* MgC<sub>2</sub> (magnesium acetylide) (space group P4<sub>2</sub>/mnm): BEEF-vdW (remark: without LO-TO splitting) highest zone-center phonon 1929 cm⁻¹
* InZnY<sub>2</sub> (space group Fm-3m), (110) plane strained biaxially by +0.5%: CHGNet 0.3.0 (machine-learned potential) (remark: without LO-TO splitting) highest zone-center phonon 96 cm⁻¹
* ZnCd<sub>2</sub>Mg<sub>2</sub>Te<sub>5</sub> (space group R3m): DFT (PBEsol) (remark: without LO-TO splitting) highest zone-center phonon 277 cm⁻¹
* In<sub>2</sub>Co<sub>2</sub>Sr (space group I4/mmm): hybrid DFT (HSE06) (remark: without LO-TO splitting) highest zone-center phonon 297 cm⁻¹
* Zn<sub>3</sub>CdTe<sub>4</sub> (space group P-4m2): DFT-LDA (remark: without LO-TO splitting) highest zone-center phonon 198 cm⁻¹
* Al<sub>4</sub>InAsSb<sub>4</sub> (space group R3m), uniaxial strain ∥ [11-20]: +1.5%: DFT (r2SCAN) (remark: without LO-TO splitting) highest zone-center phonon 353 cm⁻¹
* Si2CN4 (space group Aea2), +1% biaxial strain in the (001) plane, other dimensions held: DFT (PBEsol) (remark: without LO-TO splitting) highest zone-center phonon 2269 cm⁻¹
* NaCl-type magnesium selenide, uniaxial strain ∥ [001]: +3.6%: DFT (r2SCAN) (remark: without LO-TO splitting) highest zone-center phonon 200 cm⁻¹
* wurtzite cadmium(II) oxide, +2% [1-100] uniaxial strain, lateral dimensions fixed: DFT (r2SCAN) (remark: without LO-TO splitting) highest zone-center phonon 424 cm⁻¹; vs measured: unstrained CdO (rocksalt, Fm-3m): highest zone-centre phonon 262 cm⁻¹ (infrared measurements)
* GaO (space group Imm2), -1% uniaxial strain along [010]: DFT (PBEsol) (remark: without LO-TO splitting) highest zone-center phonon 619 cm⁻¹
* TiCoGe (space group P63/mmc): DFT (r2SCAN) (remark: doubtful: a missing or small moment may come from starting with too little spin, or none; without LO-TO splitting) highest zone-center phonon 353 cm⁻¹
* Mg<sub>2</sub>C (dimagnesium carbide) (space group Fm-3m), (001) plane strained biaxially by -1.5%: BLYP (remark: without LO-TO splitting) highest zone-center phonon 399 cm⁻¹